We ran HSE06 on the Zr-Ag-Ni-In compound Zr2AgNi3In2 (No. 115) (+1.5% [001] uniaxial strain) and found that its cell volume per atom is 16 Å^3/atom.
When AgCu2Al (Pm) (-1.2% uniaxial strain along [010]) is calculated with PBEsol (remark: doubtful), the strain energy Es is 0.511 meV per atom.
When LaInCdTeSe2 (Pm) is calculated with r2SCAN+rVV10, the direction-averaged hole mass mh (harmonic mean) is 0.860 m₀.
We ran r2SCAN+rVV10 on Pb2Sb2S3Po2 (No. 164) and found that its cell volume per atom is 29 Å^3/atom.
When SrCaTi4O10 (strontium calcium titanium oxide) (No. 1) is calculated with MACE-MPA-0 (machine-learned potential), the formation energy per atom is -3.3 eV/atom.
We ran PBEsol on Ca2MgZnN (calcium magnesium zinc nitride) (No. 123) and found that its electronic density of states near the Fermi level (within about 0.2 eV) is 0.578 states/eV per atom, its VRH shear modulus G is 38.58 GPa, its polycrystalline Young's modulus (Hill) is 94.38 GPa, its c11 is 106.8 GPa, its c12 is 24.21 GPa and its c13 is 34.06 GPa.
We ran r2SCAN on PdNi3Si2 (palladium nickel silicide) (No. 187) (cell parameters taken from CoNi3Si2) and found that its computed bandgap energy is 0.0 eV.
We ran r2SCAN on Y4Sb3Bi (No. 65) and found that its cell volume per atom is 30 Å^3/atom.
When TaV2Ni6Hg3 (Cmmm) (on the lattice of TaV2Ni6Zn3) is calculated with PET-OMat-S (machine-learned potential), the compression modulus is 303 GPa.
We ran r2SCAN on the Sr-Pt-Ga compound SrPtGa6 (No. 123) and found that its cell volume per atom is 19 Å^3/atom.
We ran r2SCAN on Co3Pd2Si5 (P4/mmm) and found that its calculated density is 7.486 g cm⁻³, its ⟨dNN⟩ is 2.456 angstrom, its cell parameter a is 2.788 angstrom, its c-axis length is 15.12 angstrom and its average distance from the Pd site to its 8 nearest neighbors is 2.647 angstrom.
We ran MACE-MPA-0 (machine-learned potential) on GeS2 (P41212) and found that its cell volume per atom is 25 Å^3/atom. Experimentally, GeS2 (I-42d) has a volume of 22.88 Å³/atom (diffraction).
We ran r2SCAN on the Pt-Pb-Ga compound Pt2PbGa2 (No. 194) and found that its compression modulus is 114 GPa.
When lead aluminate (No. 11) is calculated with EV93, the direction-averaged hole mass mh (harmonic mean) is 0.919 m₀.
When V2CoNiSi2 (vanadium cobalt nickel silicide) (No. 115) (under biaxial strain of -1% in the (001) plane) is calculated with PBEsol, the electronic density of states near the Fermi level (within about 0.2 eV) is 1.073 states/eV per atom, the highest spin moment of any atom is 0.127 μB, the strain energy Es is 2.816 meV per atom and the mean in-plane stress (negative in compression) is -3.371 GPa.
When Ga2HfO5 (gallium hafnium oxide) (No. 63) is calculated with HSE06, the computed direct gap Eg,dir is 5.243 eV and the median optical excitation energy is 11.33 eV.
We ran PBEsol on KCuBi2O2Se2 (No. 115) (remark: doubtful) and found that its direction-averaged hole mass mh (harmonic mean) is 0.763 m₀.
We ran r2SCAN on anticotunnite lithium oxide (+1.5% axial strain along [001] at fixed cross-section) and found that its computed direct gap Eg,dir is 6.580 eV.
When the Ti-V-Ir compound Ti3V3Ir2 (No. 155) is calculated with r2SCAN+rVV10, the electronic density of states near the Fermi level (within about 0.2 eV) is 0.816 states/eV per atom.
We ran optB88-vdW on Ca2TeSeS2 (Pmm2) and found that its electronic density of states near the Fermi level (within about 0.2 eV) is 0.370 states/eV per atom.
We ran LDA on the Mo-Ag-Co-Al compound Mo2Ag2CoAl3 (No. 99) (remark: doubtful: it includes the strain energy of another functional's geometry) and found that its formation energy per atom is 0.1 eV/atom.
When Ag5FCl4 (No. 139) (under biaxial strain of +2.4% in the (001) plane) is calculated with r2SCAN, the cell parameter a is 9.213 angstrom, the c-axis length is 5.156 angstrom, the calculated density is 5.313 g cm⁻³, the ⟨dNN⟩ is 2.534 angstrom, the shortest F–neighbor distance in the first coordination shell is 2.484 angstrom and the longest F bond length in the first coordination shell is 2.578 angstrom.
When PN2Cl5 (P1) is calculated with PBEsol+D3 (remark: doubtful: it includes the strain energy of another functional's geometry), the formation energy per atom is -0.5 eV/atom.
We ran r2SCAN on KNiO6I (P312) and found that its c33 is 60.01 GPa, its c44 is 17.76 GPa, its VRH Poisson's ratio is 0.276, its longitudinal sound velocity vl (polycrystalline) is 5.120 km s⁻¹, its shear sound speed (polycrystalline) is 2.849 km s⁻¹ and its ΘD (elastic) is 388.8 K.
We ran PET-OMat-S (machine-learned potential) on Si2CN4 (No. 41) and found that its cell volume per atom is 14 Å^3/atom.
When 2H-tantalum diselenide (No. 194) (-2% [11-20] uniaxial strain) is calculated with HISS+SOC, the computed bandgap energy is 0.0 eV. Experimentally, unstrained TaSe2 (P63/mmc) has a band gap of 0 eV (a metal, no gap).
We ran PBEsol on Ba2VO3H (No. 71) (P = 6 GPa) (remark: doubtful: it relaxed to a cell whose proportions differ from the given one's by over 8%) and found that its net magnetization is 0.0 Bohr magnetons per atom.
When the Ag-Ga compound Ag5Ga2 (No. 2) is calculated with PET-OMat-S (machine-learned potential), the cell volume per atom is 18 Å^3/atom.
When Al5As4Sb (No. 82) is calculated with PET-MAD-S 1.6 (machine-learned potential), the c44 is 49.08 GPa, the VRH Poisson's ratio is 0.252, the empirically estimated Vickers hardness is 5.651 GPa, the longitudinal sound velocity vl (polycrystalline) is 5.431 km s⁻¹, the shear sound speed (polycrystalline) is 3.127 km s⁻¹ and the ΘD (elastic) is 357.7 K.
We ran HSE06 on ZnTe (P6422) and found that its effective mass of electrons is 0.09 m₀. Measurements on ZnTe (F-43m) find an electron mass of 0.13 m_e.
When Mg5FeNi2O8 (P4/mmm) is calculated with r2SCAN (remark: not the ground state), the net magnetization is 0.5 Bohr magnetons per atom.
We ran PBEsol on the Ta-Nb-Mo compound Ta2NbMo5 (No. 139) and found that its c33 is 445.5 GPa, its c44 is 91.79 GPa, its VRH Poisson's ratio is 0.312, its longitudinal sound velocity vl (polycrystalline) is 5.732 km s⁻¹, its shear sound speed (polycrystalline) is 2.998 km s⁻¹ and its ΘD (elastic) is 395.8 K.